Crystal & Symmetry & Case & lab value & Theory & Result \\
\hline
Nb4ZnC2P & P-6m2, no. 187 & - & - & HSE12 & DOS near EF (about ±0.4 eV) 0.224 states/eV per atom \\
Y3GeTe2 & C2/m, no. 12 & P at the Te position (site 1 of 3), 1 in 12 & - & DFT (r2SCAN) & a-axis lattice constant 7.390 angstrom; b-axis length 12.79 angstrom; lattice constant c 7.505 angstrom; average bond length at the dopant site (6 nearest neighbors) 2.864 angstrom; ΔV_atom/V_atom -1.318 % \\
Ba3Ga2Ge2 (010) & Immm, no. 71 & 7.5 Å film & - & DFT-PBEsol & DOS near EF (about ±0.2 eV) 0.716 states/eV per atom \\
YNi3Si3 & I4/mmm & Au substituting for Ni (5-fold site), 1 in 12 & - & hybrid DFT (HSE06) & DOS near EF (about ±0.4 eV) 0.277 states/eV per atom \\
Rb2CdSnCl6 & R-3, no. 148 & - & - & hybrid DFT (HSE06) & computed largest energy gap near the Fermi level 2.976 eV; computed gap between the highest occupied and lowest unoccupied levels 2.976 eV \\
chalcopyrite AgGaS2 & I-42d & Ti substituting for Ga, 1 in 8 & - & DFT (r2SCAN) & net magnetic moment of the simulation cell (spin only) 0.998 μB; largest local magnetic moment (spin contribution) 0.824 μB \\
HfTi2VO8 & Cm & neutral O vacancy (site 3 of 8), 36-atom cell, from the pure elements & - & DFT-PBEsol & defect formation energy 4.81 eV \\
barytocalcite BaCaC2O6 & - & S at the O position (site 4 of 4), 1 in 24 & - & hybrid DFT (HSE06) & computed largest energy gap near the Fermi level 5.792 eV; computed gap between the highest occupied and lowest unoccupied levels 5.792 eV \\
ScSe2 & - & Zr at the Sc position in a sheet, 1 in 12 & - & HISS & computed largest energy gap near the Fermi level 1.843 eV; computed gap between the highest occupied and lowest unoccupied levels 1.843 eV; net magnetic moment of the simulation cell (spin only) 1 μB; largest local magnetic moment (spin contribution) 0.378 μB \\
Pd3Ni3Ge2Si & P-62m & (10-10) surface, 21.5 Å film & - & DFT-PBEsol & DOS near EF (about ±0.2 eV) 0.322 states/eV per atom \\
Ba4AuAg2 & C2/m, no. 12 & - & - & PET-OMAD-S (machine-learned potential) & formation enthalpy -0.27 eV atom⁻¹ \\
Sr2SnO4 & P42/ncm, no. 138 & - & Sr2SnO4 (Cmce): optical gap 4.6 eV (roughly, at an unstated temperature, by optical absorption) & evGW0@r²SCAN & computed largest energy gap near the Fermi level 5.165 eV; computed gap between the highest occupied and lowest unoccupied levels 5.165 eV \\
Zr2Br3Cl3 & P-62m & Te substituting for Br, 1 in 9 & - & r²SCAN+D3(BJ) & a-axis lattice constant 6.716 angstrom; lattice constant c 6.159 angstrom; average bond length at the dopant site (2 nearest neighbors) 2.763 angstrom; ΔV_atom/V_atom 2.419 % \\
CuTiZrS4 & Imma, no. 74 & neutral vacancy on the Cu sublattice, 28-atom cell & - & DFT-PBEsol & DOS near EF (about ±0.4 eV) 0.427 states/eV per atom \\
Zn2Si2PSbAs2 & C2 & - & - & PBEsol+D3(BJ) & volume 21.7 Å³ per atom \\
CdZnS2 (110) & Pmn21, no. 31 & 6.8 Å film & - & N12-SX & computed VBM–CBM gap 3.04 eV \\